Computed values

1. TlAsSe3 (P21): HSE06+D3 theoretical VBM–CBM gap 1.61 eV
2. MgHgTe2 (R3m): G0W0 with spin-orbit coupling theoretical VBM–CBM gap 0.96 eV
3. YAg3Cl6 (C2/m): HSE06 hybrid DFT theoretical VBM–CBM gap 3.68 eV
4. Mg$_{16}$Ga$_{7}$AlP$_{8}$N$_{32}$ (Cm): r²SCANh theoretical VBM–CBM gap 4.04 eV
5. tetragonal zinc diphosphide: HSE06 hybrid DFT theoretical VBM–CBM gap 2.19 eV; vs experiment: band gap 2.1 eV (single crystal, indirect gap)
6. AgZn$_{2}$GaO$_{4}$ (Pmn2$_{1}$): HSE06 hybrid DFT theoretical VBM–CBM gap 2.02 eV
7. Y6MoO12 (R-3): HSE06 hybrid DFT theoretical VBM–CBM gap 3.65 eV
8. Cu$_{3}$ZrSe$_{3}$ (P-1): HSE06 hybrid DFT theoretical VBM–CBM gap 0.69 eV